First-principles data

Formula & Space group & System & Method & Volume [Å³ per atom] & measured \\
\hline
orthorhombic MgLaScIn & Imm2 & - & DFT-HSE06 & 26.5 & - \\
stannite Cu₂CdSnSe₄ & - & under biaxial strain of -3.6% in the (100) plane & CHGNet 0.3.0 (machine-learned potential) & 25.1 & unstrained Cu2CdSnSe4 (I-42m): volume 24.26 Å³/atom (diffraction) \\
NbAg & P4/nmm & - & DFT-r2SCAN & 17.6 & - \\
tetragonal BeCuGe₂As₄ & I4̄2m & - & DFT-PBEsol & 20.3 & - \\
orthorhombic SrCaY₄Ag₄Au₂ & Imm2 & - & r2SCAN+SOC & 24.4 & - \\
orthorhombic HfS₂ & Pbca & - & DFT-PBEsol & 19.0 & - \\
trigonal ordered MgSe₀.₅Te₀.₅ & P3m1 & under biaxial strain of -1% in the (0001) plane & BLYP+D3(BJ) & 28.4 & - \\
Zr4PdZn & P4/mmm & - & DFT-HSE06 & 20.2 & - \\